Simulation summary

We ran r2SCAN meta-GGA on CaLaRhCu (Amm2) (remark: without LO-TO splitting) and found that its top zone-centre optical mode is 183 1/cm.

We ran optB88-vdW on γ-TiAl (P4/mmm) (uniaxial [001] strain of -1%) (remark: without LO-TO splitting) and found that its top zone-centre optical mode is 300 1/cm.

We ran PET-MAD-S 1.6 (machine-learned potential) on orthorhombic Ti5Cu (Cmmm) (remark: without LO-TO splitting) and found that its top zone-centre optical mode is 247 1/cm.

We ran r2SCAN meta-GGA on B3 BeS (+2% isotropic strain within the (110) plane) (remark: without LO-TO splitting) and found that its top zone-centre optical mode is 546 1/cm.

When trigonal GeS2 (P3121) (biaxially strained by +1.5% in the (0001) plane, cell otherwise fixed) is calculated with DFT (PBEsol) (remark: without LO-TO splitting), the top zone-centre optical mode is 391 1/cm.

We ran DFT (PBEsol) on monoclinic ordered Cs1.5Rb0.5CuP (Pm) (remark: without LO-TO splitting) and found that its top zone-centre optical mode is 347 1/cm.

We ran DFT (PBEsol) on monoclinic CuHg2TlTe4 (Cm) (remark: without LO-TO splitting) and found that its top zone-centre optical mode is 171 1/cm.

When BeCdSSe (P3m1) is calculated with MACE-MPA-0 (machine-learned potential) (remark: without LO-TO splitting), the top zone-centre optical mode is 517 1/cm.

When orthorhombic CuPb2P3 (Imm2) is calculated with DFT (PBEsol) (remark: without LO-TO splitting), the top zone-centre optical mode is 322 1/cm.

When tetragonal Ba3Fe2S6 (I4/mmm) is calculated with DFT (PBEsol) (remark: not the ground state; without LO-TO splitting), the top zone-centre optical mode is 350 1/cm.

When monoclinic SrSnP2O8 (C2/m) is calculated with r2SCAN meta-GGA (remark: without LO-TO splitting), the top zone-centre optical mode is 1203 1/cm.

When trigonal ordered Cd0.625Hg0.375S (P3m1) is calculated with r2SCAN meta-GGA (remark: without LO-TO splitting), the top zone-centre optical mode is 293 1/cm.

When LuSc2S3 (P-3m1) is calculated with DFT (PBEsol) (remark: without LO-TO splitting), the top zone-centre optical mode is 320 1/cm.

When Co2B (I4/mcm) is calculated with MACE-MPA-0 (machine-learned potential) (remark: without LO-TO splitting), the top zone-centre optical mode is 505 1/cm.

We ran DFT (PBEsol) on W2IrNi (Pmm2) (remark: without LO-TO splitting) and found that its top zone-centre optical mode is 230 1/cm.

We ran r2SCAN+rVV10 on trigonal GeZr2S3Se3 (P3m1) (remark: without LO-TO splitting) and found that its top zone-centre optical mode is 343 1/cm.

When BaHfAs2O8 (C2/m) is calculated with r2SCAN meta-GGA (remark: without LO-TO splitting), the top zone-centre optical mode is 960 1/cm.

When Pd3Ag (Pm-3m) (-1.5% biaxial strain in the (001) plane) is calculated with MACE-MPA-0 (machine-learned potential) (remark: without LO-TO splitting), the top zone-centre optical mode is 187 1/cm.

We ran SevenNet-l3i5 (machine-learned potential) on hexagonal La2PtCuP2 (P-6m2) (remark: without LO-TO splitting) and found that its top zone-centre optical mode is 283 1/cm.

When Ag4Au2TaNbS8 (P-4m2) (-2% biaxial strain in the (001) plane) is calculated with HSE06 hybrid DFT (remark: without LO-TO splitting), the top zone-centre optical mode is 405 1/cm.

We ran r2SCAN meta-GGA on η-AuSn4 (Ccce) (uniaxial [100] strain of +3%) (remark: without LO-TO splitting) and found that its top zone-centre optical mode is 133 1/cm.

We ran DFT-LDA on rhombohedral GeAs2Te4 (R-3m) (+2.4% isotropic strain within the (0001) plane) (remark: without LO-TO splitting) and found that its top zone-centre optical mode is 188 1/cm.

When hexagonal Ti4O2PSe (P-6m2) is calculated with DFT (PBEsol) (remark: without LO-TO splitting), the top zone-centre optical mode is 459 1/cm.

When tetragonal BaYSe2F (P4/mmm) (-2% isotropic strain within the (001) plane) is calculated with DFT (PBEsol) (remark: without LO-TO splitting), the top zone-centre optical mode is 423 1/cm.

We ran r2SCAN meta-GGA on MgC2 (P42/mnm) (-0.5% biaxial strain in the (001) plane) (remark: without LO-TO splitting) and found that its top zone-centre optical mode is 1986 1/cm.

When zinc-blende ZnSe (F-43m) is calculated with optB88-vdW (remark: without LO-TO splitting), the top zone-centre optical mode is 195 1/cm. When ZnSe (F-43m) is measured, the highest zone-centre phonon is 205 cm⁻¹ (zinc blende, powder, 300 K, Raman scattering).

When tetragonal ZrNiCu (I4mm) (using the TiNiCu cell parameters) is calculated with MACE-MPA-0 (machine-learned potential) (remark: without LO-TO splitting), the top zone-centre optical mode is 268 1/cm.

We ran PET-OMat-S (machine-learned potential) on Pb3CdSnS5 (R3m) (-0.5% uniaxial strain along [0001]) (remark: without LO-TO splitting) and found that its top zone-centre optical mode is 239 1/cm.

When monoclinic BaAgBiSe3 (P21/m) is calculated with DFT (PBEsol) (remark: without LO-TO splitting), the top zone-centre optical mode is 159 1/cm.

When monoclinic ordered Sn0.125Si0.875 (Cm) (+0.8% isotropic strain within the (001) plane) is calculated with HSE06 hybrid DFT (remark: without LO-TO splitting), the top zone-centre optical mode is 509 1/cm.

When monoclinic ZnSnSSe (Cm) is calculated with r2SCAN meta-GGA (remark: without LO-TO splitting), the top zone-centre optical mode is 350 1/cm.

When tetragonal PdPtAgGa (I4/mmm) (+1% isotropic strain within the (001) plane) is calculated with MACE-MPA-0 (machine-learned potential) (remark: without LO-TO splitting), the top zone-centre optical mode is 189 1/cm.